DFT results

formula, symmetry, system, functional, cell volume per atom [Å3/atom], lab value
cubic BAs, "F-43m, no. 216", -, PBE+D2, 13.6, volume = 13.63 Å³/atom (diffraction)
B2 MgAg, -, -, BLYP, 19.2, volume = 18.00 Å³/atom (diffraction)
tetragonal LiNiBC, "P4/nmm, no. 129", -, MACE-MPA-0 (machine-learned potential), 9.6, -
cubic NbRu2Al, "Fm-3m, no. 225", at 9 gigapascals, DFT-LDA, 13.6, NbRu2Al (Fm-3m) at ambient pressure: volume = 14.43 Å³/atom (diffraction)
alpha-MoB2, "P6/mmm, no. 191", -, DFT (PBE), 8.8, volume = 8.36 Å³/atom (diffraction)
A15 Nb3Sb, -, at 9 gigapascals, DFT (PBEsol), 17.2, Nb3Sb (Pm-3n) at ambient pressure: volume = 18.24 Å³/atom (diffraction)
β-Ga2O3, C2/m, -, DFT (PBEsol), 10.6, "volume = 10.44 Å³/atom (273 K, diffraction)"
AuCu3-type ScPd3, -, -, DFT (PBE), 16.2, volume = 15.79 Å³/atom (diffraction)